DFT results

rock-salt lanthanum monotelluride (space group Fm3̄m)
functional: MACE-MPA-0 (machine-learned potential)
mean atomic volume: 34 Å³/atom
experiment: volume = 33.32 Å³/atom (diffraction)

SrAl₂Si₂ (space group P3̄m1)
functional: SevenNet-l3i5 (machine-learned potential)
mean atomic volume: 23 Å³/atom

ScInGa₄Al₆N₁₂ (space group P1)
functional: DFT (LDA)
remark: doubtful
directionally averaged hole effective mass (harmonic mean): 0.689 m₀

rhombohedral sodium metaniobate(112̄0) (space group R3c), 8.1 Å film
functional: DFT-PBE
remark: doubtful: it includes the strain energy of another functional's geometry
specific surface energy: 1.0 J/m2

ordered In₀.₅Ga₀.₅Se (space group P3̄m1), 2D sheet, 1 layer
functional: PET-OMat-S+D3(BJ) (machine-learned potential)
energy of cleavage: 0.3 J/m2

WZrSb2Cl2 (space group P-6m2), neutral F interstitial, 24-atom cell, from the pure elements
functional: PET-MAD-S 1.6 (machine-learned potential)
remark: doubtful: it includes the strain energy of another functional's geometry
defect formation enthalpy ΔHf: -3.2 eV

zirconium monosulfide(001) (space group P4/nmm), 16.1 Å film
functional: DFT-PBEsol
density of electronic states g(E) within roughly 0.2 eV on either side of the Fermi level: 0.563 states/eV per atom

HfTaNbC₃ (space group Imm2), neutral Nb_{Hf} defect, 30-atom cell, from the pure elements
functional: DFT-r2SCAN
defect formation enthalpy ΔHf: 1.0 eV

WCoIr (space group Imma)
functional: DFT-PBEsol
mean atomic volume: 13 Å³/atom

B₃As₂Sb(112̄0) (space group P3m1), 5.2 Å film
functional: HSEsol
E_vac − EF: 5.6 eV

Ni₄FeRu₃ (space group R3̄m), Co_{Ni} defect (next to 6 Ni and 6 Ru), 6.25% Co
functional: DFT-PBE
a: 5.175 Å
c-axis length: 12.68 Å
mean dopant–neighbour distance over the 12 closest atoms: 2.579 Å
relative variation of the volume per atom: 0.069 %

CaCuP (space group P6₃/mmc), S_{P} defect, 1 in 8
functional: DFT-PBEsol
substitutional energy: -0.1 eV

Hf₄C₃N (space group Pm3̄m)
functional: PET-OMAD-S (machine-learned potential)
mean atomic volume: 12 Å³/atom

LaCN2Cl (space group P21/m)
functional: DFT-PBEsol
E_f: -1.3 eV atom⁻¹

δ′-niobium(III) nitride(101̄0), 5.2 Å film
functional: DFT-PBE
mean nearest-neighbor separation: 2.135 Å
vertical distance between the film's topmost and bottommost nuclei: 3.793 Å
min. internuclear distance: 2.119 Å

BaHgO₂(112̄0) (space group R3̄m), 8.4 Å film
functional: PBE0@PBE
calculated E_gap: 4.4 eV

Hf₂TiC₃(001) (space group Immm), 9.6 Å film
functional: DFT-r2SCAN
E_vac − EF: 3.2 eV

Zn₃Si₂GeN₆ (space group P31m), Ga_{Si} defect, 1 in 6
functional: DFT-PBE
a: 5.417 Å
c-axis length: 5.311 Å
mean dopant–neighbour distance over the 4 closest atoms: 1.999 Å
relative variation of the volume per atom: 0.783 %

ordered K₀.₅Na₀.₅H (space group P4/mmm), Sr_{K} defect, 10% Sr
functional: DFT (LDA)
a: 3.629 Å
c-axis length: 5.122 Å
mean dopant–neighbour distance over the 6 closest atoms: 2.428 Å
relative variation of the volume per atom: -0.434 %

Cu2ZnZrS4 (space group I-42m)
functional: DFT-PBE
remark: doubtful
directionally averaged hole effective mass (harmonic mean): 2.355 m₀

YScInN₃(112̄0) (space group P3m1), 10.0 Å film
functional: DFT-PBEsol
specific surface energy: 2.1 J/m2

In2SeS (space group R3m), sheet, 2 layers
functional: HSE06@PBE
remark: doubtful
E_vac − E_VBM: 6.1 eV

ordered In₀.₆Al₀.₄As (space group Cm), P_{As} defect (site 2 of 5), 1 in 15
functional: DFT-r2SCAN
substitutional energy: 0.0 eV

HfMg(112̄0) (space group P6̄m2), 9.1 Å film
functional: DFT-PBE
mean nearest-neighbor separation: 2.950 Å
vertical distance between the film's topmost and bottommost nuclei: 7.807 Å
min. internuclear distance: 2.838 Å